When IrPt3Si4 in Pm, No. 6 (ε_biax = -1.2% in the (010) plane) is calculated with LDA, the density of states within about 0.2 eV of the Fermi level is 0.232 states/eV per atom. We ran PBEsol on HMnO2 in Pnma, No. 62 (starting space group: Pmc21) (remark: not the ground state) and found that its density is 4.244 g/cm³, its mean distance to the nearest neighbour is 1.376 Å, its lattice constant a is 10.56 Å, its lattice constant b is 2.882 Å, its lattice constant c is 4.524 Å and its shortest distance from Mn to another atom is 1.907 Å. In experiments on it, the density is 4140 kg/m³, or 4.14 g/cm³ (groutite, α) and a = 10.667, b = 2.871, c = 4.554 Å (diffraction, on the paper's own axes). When a sheet of CuClBr is calculated with PBEsol, the density of states within about 0.2 eV of the Fermi level is 1.113 states/eV per atom, the spin polarisation near the Fermi level is -76.32 % and the largest spin moment on one atom is 0.455 μB. We ran PBE+U on Cs2RbMn2F7 in I4/mmm, No. 139 and found that its largest spin moment on one atom is 4.660 μB. When ZrSiO4 in P4/nbm (+1.5% shear strain between [100] and [001]) is calculated with PBE (remark: doubtful), the hole mass (harmonic mean over directions) is 1.925 m_e. When MgGe2ZrO5 in P3m1, No. 156 (ε_biax = +0.75% in the (0001) plane) is calculated with r²SCAN+rVV10, the hole mass (harmonic mean over directions) is 4.161 m_e, the energy relative to the unstrained cell is 1.432 meV/atom and the mean in-plane stress, positive in tension is 2.022 GPa. We ran PBE on Ti in Fm-3m and found that its bulk modulus is 107 GPa. When Ti (hexagonal, P63/mmc) is measured, the bulk modulus is 105 GPa. We ran PBE on Be in Im-3m, No. 229 and found that its volume is 8 Å³ per atom. Measurements on Be (P63/mmc) find a volume of 8.11 Å³/atom (diffraction). When PdHg7 in Pmm2, No. 25 (fixed PdAg7 cell) is calculated with PBEsol, the mean distance to the nearest neighbour is 2.784 Å and the mean distance from the Hg site to its 12 nearest neighbours is 2.858 Å. When MnSe in P63/mmc is calculated with r2SCAN (remark: without LO-TO splitting), the highest zone-center phonon is 218 cm⁻¹. We ran PBEsol on a two-dimensional crystal of InGaS2 (remark: without LO-TO splitting) and found that its highest zone-center phonon is 326 cm⁻¹. We ran PBEsol on KInOSe in Pmm2 and found that its volume is 26 Å³ per atom. We ran revPBE+D3 on MgZn2SeTe2 in P3m1, No. 156 and found that its elastic Debye temperature is 194.0 K. We ran PBE on Zn6SiGeO2 in Imm2, No. 44 and found that its volume is 16 Å³ per atom. When MnFe5Sn2Ge2 in Cm, No. 8 is calculated with PBE, the formation energy is 0.0 eV per atom. When Cr2CO in R-3m, No. 166 is calculated with PBE (remark: not the ground state), the theoretical band gap is 0.0 eV.